Calculations on Zn3Cd3S5Se in P1 (on the lattice of Mg3Zn3S5Se) with PBEsol yield a calculated minimum direct band gap of 1.521 eV. With HSE06, we obtain for ordered SnS0.2Te0.8 in Imm2 (biaxially strained by +3% in the (100) plane, cell otherwise fixed) a calculated minimum direct band gap of 0.678 eV. With HSE06, we obtain for Cd3Mg5Se4Te4 in R3m a calculated minimum direct band gap of 1.579 eV. As measured, unstrained BaMoO4 (scheelite, I41/a) has an optical gap of 4.3 eV (powder, solid-state synthesis at 900 C, crystallite size 154 nm, UV-Vis absorption). With HSE06, we obtain for scheelite-type BaMoO4 ((001) biaxial strain, ε = -1.5%) a calculated minimum direct band gap of 5.751 eV, an E_strain of 2.845 meV/atom and a mean in-plane normal stress in the tension-positive convention of -1.664 GPa. Experimentally, Sb2O3 (Pccn) at ambient pressure has a band gap of 3.32 eV (powder, UV-Vis diffuse reflectance). With r2SCANh, we obtain for Sb2O3 in P21/m (at 8 gigapascals) a calculated minimum direct band gap of 3.089 eV. Calculations on C28H20N2O2S2 in P21/c with HSE06+D3(BJ) yield a calculated minimum direct band gap of 1.959 eV. Calculations on ordered Hf0.25Ti0.75O2 in Cm ((100) biaxial strain, ε = -2%) with PBE0 yield a calculated minimum direct band gap of 4.924 eV. With HSE06+D3, we obtain for SeO2 in Pmc21 a calculated minimum direct band gap of 5.543 eV. Calculations on MgCdPbHgSe4 in I-4 with vdW-DF2 yield a calculated minimum direct band gap of 1.268 eV. Experimentally, unstrained ZnTa2O6 (Pbcn) has a band gap of 4.36 eV. Calculations on ZnTa2O6 in P42/mnm (+1.5% biaxial strain in the (100) plane) with B3PW91 yield a calculated minimum direct band gap of 4.655 eV and a median optical transition energy E_med of 8.930 eV. Calculations on an atomically thin sheet of As2Se3 (in-plane εxx = εyy = -1.2%) with HSE06@PBE yield a calculated minimum direct band gap of 1.399 eV. Calculations on BaMo2O4 in I41/amd with r2SCAN yield a calculated minimum direct band gap of 1.331 eV.